First-principles data

crystal	space group	system	method	result	measured
RhSn4	P3121	(11-20)-plane biaxial strain: -1%	DFT (r2SCAN)	cell length a 6.798 Å; unit-cell parameter c 8.567 Å; volumetric mass density 8.316 g/cm3; ⟨d_NN⟩ 2.749 Å; shortest Sn–neighbor distance in the first coordination shell 2.708 Å; longest Sn bond length in the first coordination shell 3.360 Å	unstrained RhSn4 (P3121): a = 6.784, c = 8.616 Å (single crystal, 300 K, X-ray diffraction)
GeZrO3	P4mm	-	hybrid DFT (HSE06)	cell length a 4.013 Å; unit-cell parameter c 4.348 Å; volumetric mass density 5.025 g/cm3; ⟨d_NN⟩ 2.046 Å	-
Ti2TaVN2	P4mm	-	DFT (r2SCAN)	cell length a 3.096 Å; unit-cell parameter c 7.473 Å; volumetric mass density 8.245 g/cm3; ⟨d_NN⟩ 2.012 Å; shortest Ta–neighbor distance in the first coordination shell 2.091 Å; longest Ta bond length in the first coordination shell 2.091 Å	-
FeSi	P21/c	-	DFT (r2SCAN)	cell length a 4.331 Å; b lattice parameter 4.401 Å; unit-cell parameter c 5.150 Å; volumetric mass density 6.442 g/cm3; ⟨d_NN⟩ 2.298 Å; angle β between the conventional lattice vectors a and c 118.2 degrees	FeSi (P213): density 6.17 g/cm³